Compound  Space group  Method  Cell volume per atom [Å^3/atom]  lab value
BaInSi (barium indium silicide)  Imma  DFT-r2SCAN  29.0  -
Zr5TiN6 (zirconium titanium nitride)  C2/m  DFT-r2SCAN  11.7  -
Bi2HfS5 (bismuth hafnium sulfide)  Cmcm  r²SCAN+rVV10  28.0  -
SrI2·2H2O  C2/c  DFT-r2SCAN  17.4  -
MgInGaS4 (magnesium indium gallium sulfide)  Imma  DFT-r2SCAN  20.5  -
Ce5PuN6 (cerium plutonium nitride)  C2/m  DFT-r2SCAN  16.2  -
Pd-Cu-Ag compound Pd5Cu5Ag2  P-1  DFT-r2SCAN  14.0  -
Ca2MnPt7P3  I-4m2  DFT-r2SCAN  16.8  -
BaZrSb2  R-3m  r²SCAN+rVV10  32.2  -
Ra2PuO2(PO4)2  C2/m  DFT-r2SCAN  16.5  -
CaAuSb (calcium gold antimonide)  P63/mmc  DFT-r2SCAN  25.6  volume = 23.85 Å³/atom (diffraction)
NaAg2ZnF6 (sodium silver zinc fluoride)  P21/c  DFT-r2SCAN  12.9  -
Y-Ga compound Y3Ga2  I4/mcm  DFT-r2SCAN  25.2  -
Ag2FeGeS4  I-42m  DFT-r2SCAN  21.4  -
C5H8ClN5O6  P-1  r²SCAN+rVV10  9.0  -
SrMgAgSi2 (strontium magnesium silver silicide)  I-4m2  DFT-r2SCAN  21.1  -